| formula | symmetry | functional | result | measured |
|---|---|---|---|---|
| CaLa2S2F4 | I4/mmm | r2SCAN, for its lowest face | specific surface energy 0.53 J/m²; ionization potential of the surface 6.64 eV | - |
| monoclinic Pd₅Se₄ (palladium selenide) | P2₁/c, no. 14 | r2SCAN, for its lowest face | specific surface energy 0.55 J/m²; workfunction ϕ 5.36 eV | - |
| hexagonal Tl₃MnO₄ (thallium manganese oxide) | P6₃, no. 173 | r2SCAN+U, for its lowest face | specific surface energy 0.15 J/m²; ionization potential of the surface 4.85 eV | - |
| orthorhombic BiSc₃Te₂ (bismuth scandium telluride) | Cmcm, no. 63 | r2SCAN+rVV10, for its lowest face | specific surface energy 0.88 J/m²; workfunction ϕ 4.06 eV | - |
| Sc4In2O | I4/mmm | r2SCAN, for its lowest face | specific surface energy 0.77 J/m²; workfunction ϕ 3.62 eV | - |
| hexagonal BiInO₂ (bismuth indium oxide) | P6₃/mmc, no. 194 | r2SCAN, for its lowest face | specific surface energy 0.72 J/m²; workfunction ϕ 3.82 eV | - |
| O3-CrNaO₂ | R3̄m, no. 166 | r2SCAN+rVV10, for its lowest face | specific surface energy 1.25 J/m²; ionization potential of the surface 3.57 eV | - |
| NiAs-type BiRh | P6₃/mmc, no. 194 | r2SCAN+rVV10, for its lowest face | specific surface energy 1.03 J/m²; workfunction ϕ 4.25 eV | - |
| tetragonal Sc₂Ba₃O₅Se | P4/mmm, no. 123 | r2SCAN, for its lowest face | specific surface energy 0.60 J/m²; ionization potential of the surface 5.57 eV | - |
| tetragonal HfNi₂Si₂ (hafnium nickel silicide) | I4/mmm, no. 139 | r2SCAN, for its lowest face | specific surface energy 1.79 J/m²; workfunction ϕ 4.50 eV | - |
| tetragonal intermetallic W₂CuAl₅ | P4̄m2, no. 115 | r2SCAN+rVV10, for its lowest face | specific surface energy 2.18 J/m²; workfunction ϕ 4.66 eV | - |
| tetragonal GdMn₂Ge₂ (gadolinium manganese germanide) | I4/mmm, no. 139 | r2SCAN, for its lowest face | specific surface energy 1.04 J/m²; workfunction ϕ 3.98 eV | - |
| Sc4InN3 | P63/mmc | r2SCAN, for its lowest face | specific surface energy 1.47 J/m²; workfunction ϕ 3.05 eV | - |
| orthorhombic Nb₂CuSi₂ (niobium copper silicide) | Immm, no. 71 | r2SCAN, for its lowest face | specific surface energy 1.76 J/m²; workfunction ϕ 4.34 eV | - |
| tetragonal intermetallic HoCu₄Al₈ | I4/mmm, no. 139 | r2SCAN+rVV10, for its lowest face | specific surface energy 1.29 J/m²; workfunction ϕ 4.25 eV | - |
| HfTaN2 | Pbcm | r2SCAN, for its lowest face | specific surface energy 2.05 J/m²; workfunction ϕ 3.67 eV | - |
| monoclinic CaLaN₄ (calcium lanthanum nitride) | C2, no. 5 | r2SCAN, for its lowest face | specific surface energy 0.66 J/m²; workfunction ϕ 1.90 eV | - |
| orthorhombic intermetallic CaNiIn₂ | Cmcm, no. 63 | r2SCAN+rVV10, for its lowest face | specific surface energy 0.93 J/m²; workfunction ϕ 2.84 eV | - |
| orthorhombic SrV₂O₅ (strontium vanadium oxide) | Pmmn, no. 59 | r2SCAN+U, for its lowest face | specific surface energy 0.85 J/m²; ionization potential of the surface 4.36 eV | - |
| tetragonal YNbGe (yttrium niobium germanide) | P4/nmm, no. 129 | r2SCAN+rVV10, for its lowest face | specific surface energy 1.14 J/m²; workfunction ϕ 2.45 eV | - |
| orthorhombic MoSeS | Pnma, no. 62 | r2SCAN+D4, for its lowest face | specific surface energy 0.16 J/m²; ionization potential of the surface 5.47 eV | - |
| monoclinic intermetallic Y₂GaSn | P2₁/m, no. 11 | r2SCAN+rVV10, for its lowest face | specific surface energy 1.03 J/m²; workfunction ϕ 2.81 eV | - |
| tetragonal Li₂Rh₂C (lithium rhodium carbide) | P4/mmm, no. 123 | r2SCAN, for its lowest face | specific surface energy 0.89 J/m²; workfunction ϕ 1.90 eV | - |
| InSbTe2 | R3m | r2SCAN+rVV10, for its lowest face | specific surface energy 0.26 J/m² | - |
| orthorhombic intermetallic Ta₅Sn | Cmmm, no. 65 | r2SCAN, for its lowest face | specific surface energy 2.03 J/m²; workfunction ϕ 4.48 eV | - |
| SnNb₂C MAX phase | P6₃/mmc, no. 194 | r2SCAN, for its lowest face | specific surface energy 1.65 J/m²; workfunction ϕ 3.72 eV | - |
| tetragonal intermetallic Ta₅Ga₃ | I4/mcm, no. 140 | r2SCAN, for its lowest face | specific surface energy 2.38 J/m²; workfunction ϕ 4.06 eV | - |
| Y2C electride | R-3m | r2SCAN+D4, for its lowest face | specific surface energy 0.93 J/m²; workfunction ϕ 3.55 eV | work function 2.9 eV (polycrystal, photoelectron spectroscopy) |
| MgZr2In5 | Pbam | r2SCAN, for its lowest face | specific surface energy 0.73 J/m²; workfunction ϕ 4.18 eV | - |
| Sr3Bi2O | Cmcm | r2SCAN+rVV10, for its lowest face | specific surface energy 0.60 J/m²; workfunction ϕ 3.80 eV | - |
| tetragonal Cd₄ZnTe₅ (cadmium zinc telluride) | I4̄, no. 82 | r2SCAN+rVV10, for its lowest face | specific surface energy 0.38 J/m²; ionization potential of the surface 5.49 eV | - |
| tetragonal W₂B (tungsten boride) | I4/mcm, no. 140 | r2SCAN, for its lowest face | specific surface energy 3.18 J/m²; workfunction ϕ 5.02 eV | - |